Within HSE06 hybrid DFT, the Mg-Ag-Cu-In compound MgAgCuIn (space group F-43m) is found to have a density of states within about 0.2 eV of the Fermi energy of 0.172 states/eV per atom and an average band velocity magnitude at EF of 16.13 10⁵ m/s.
CsAgAsCl6 (space group C2) (uniaxial strain ε = +0.5% along [001]) was studied in PET-OMAD-S (machine-learned potential) (remark: without LO-TO splitting), where its highest phonon wavenumber at q = 0 (without LO–TO splitting) equals 273 cm^-1.
Within TM, ordered In0.5Ga0.5MoO4 (space group P-3m1) is found to have a V/N of 16 A^3/atom.
α-Sr2VO4 (space group I4/mmm) was studied in TM, where its density of states within about 0.2 eV of the Fermi energy equals 0.332 states/eV per atom, its near-EF spin polarization equals 88.10 % and its largest single-site spin moment (m_max) equals 0.910 Bohr magnetons.
Within r2SCAN meta-GGA, the Ta-Ni-Cu compound TaNi2Cu (space group I-4m2) (using the ZrNi2Cu cell parameters) (remark: doubtful) is found to have a Drude ħω_p (c-axis component) of 2.004 eV.
Pb3S2Se (space group P4/mmm) was studied in DFT (PBEsol), where its formation energy equals -0.5 eV per atom.
Within DD-RSH-CAM, ordered In0.5Al0.5P0.25As0.75 (space group Fmm2) is found to have a calculated energy band gap of 1.7 eV.
GeSiC2 (space group P-6m2) (+0.5% uniaxial strain along [11-20]) was studied in r²SCAN+rVV10, where its energy relative to the unstrained structure equals 0.502 meV atom⁻¹ and its axial stress under uniaxial loading (tensile positive) equals 2.200 GPa.
In2TeSe (space group R3m) was studied in PBEsol on HSE06 bands+SOC, where its isotropically averaged electron mobility μe at room temperature equals 1338 cm²/Vs, its μn (⊥ c, T = 300 K) equals 1024 cm²/Vs, its μe,∥c (300 K) equals 1964 cm²/Vs, its Tr(μh)/3 at room temperature equals 244.9 cm²/Vs, its 300 K ab-plane hole mobility μh equals 90.31 cm²/Vs and its c-axis hole mobility at room temperature equals 554.0 cm²/Vs.
Ca3PBr3 (space group Pm-3m) was studied in PET-MAD-S 1.6 (machine-learned potential), where its lowest optical phonon frequency at Γ (imaginary shown as negative) equals 44.85 cm^-1, its average lattice thermal conductivity at room temperature equals 2.449 W m⁻¹ K⁻¹ and its average κL at room temperature (isotopically pure) equals 2.477 W m⁻¹ K⁻¹.
Within MS2, the Ti-Au-Ga compound TiAuGa (space group F-43m) is found to have a V/N of 18 A^3/atom.
When TiPd3 (Pm-3m) is measured, the volume is 13.94 Å³/atom (diffraction). the Ti-Pd compound TiPd3 (space group I4/mmm) was studied in r²SCAN+SOC, where its V/N equals 15 A^3/atom.
Within TASK, SrBaNI (space group P-6m2) is found to have an electron effective mass of 0.68 m_0.
VZr2Se3S3 (space group P1) was studied in rVV10, where its magnetic moment per atom equals 0.1 μ_B/atom.
Within RPA@r²SCAN, the Hf-Mn compound Hf4Mn (space group I4/m) is found to have a formation energy of 0.0 eV per atom.
the potassium gallium sulfide KGaS2 (space group I4/mcm) was studied in HISS, where its calculated energy band gap equals 4.6 eV.
Within r2SCAN meta-GGA, ordered Ba0.5Sr0.5La2CdO5 (space group I422) (using the BaSrLa4Zn2O10 cell parameters) is found to have a calculated energy band gap of 3.3 eV.
Within r2SCAN meta-GGA, the barium niobium tin oxide Ba3NbSn2O9 (space group P-3m1) is found to have an a-axis length of 5.905 Å, a lattice parameter c of 7.260 Å, a calculated density of 6.714 g/cm^3 and an avg. NN distance rNN of 2.219 Å.
LiHfPtTl (space group F-43m) was studied in LAK, where its formation energy equals -0.4 eV per atom.
Within HISS, Ag2P2O7 (space group C2/m) (remark: without LO-TO splitting) is found to have a highest phonon wavenumber at q = 0 (without LO–TO splitting) of 1195 cm^-1.
the calcium gold antimonide CaAuSb (space group P63mc) (ε = +2.4% along [1-100], all other strain components zero) was studied in r2SCAN meta-GGA, where its lowest optical phonon frequency at Γ (imaginary shown as negative) equals 44.34 cm^-1.
Within HSE06 hybrid DFT, Mg2Zn3Al (space group R-3m) is found to have a density of states within about 0.2 eV of the Fermi energy of 0.262 states/eV per atom.
the rubidium potassium iodide RbK2I3 (space group P-3m1) was studied in mBEEF, where its V/N equals 48 A^3/atom.
BiSc3S2Te4 (space group R3m) was studied in DFT-LDA, where its V/N equals 27 A^3/atom.